Calculated properties

DFT-LDA predicts that Bi₁₁SnSe₉O₁₂ in Amm2, #38 (remark: doubtful) has a maximum local spin moment of 0.001 μ_B.
DFT-LDA gives As₂Se₃ in C2/m, #12 a calculated max. energy gap near EF of 0.564 eV and a calculated energy gap between occupied and unoccupied states of 0.564 eV. When As2Se3 (amorphous) is measured, the optical gap is 1.76 eV (Tauc plot).
r²SCAN predicts that Si₂CGe in Cm, #8 has a shortest nearest-neighbor distance of 1.928 angstrom.
r²SCAN predicts that Cr substituting for Al (6-fold site) in theta-Al2O3 in C2/m (1 in 12) has an energy of substitution of 2.29 eV.
PET-OMat-S (machine-learned potential) gives a neutral Mg vacancy defect (VMg) in SnPbMgS₃ in P3m1, #156 (24-atom simulation cell, with respect to the elemental phases) an E_f of 2.58 eV.
GGA-PBEsol predicts that Sc₃As₂S in C2/c, #15 has a V/N of 19.0 Å3/atom.
HSE gives CeKSiS₄ in P2₁/m, #11 (remark: doubtful) a calculated max. energy gap near EF of 3.112 eV. Experiment gives it an optical gap of 2.68 eV (powder, diffuse reflectance).
HSE predicts that an In atom occupying a Zn lattice site (InZn) in Ir₂ZnTe₄ in I4₁/amd, #141 (site fraction 1/4) has a calculated max. energy gap near EF of 0.753 eV and a calculated energy gap between occupied and unoccupied states of 0.000 eV.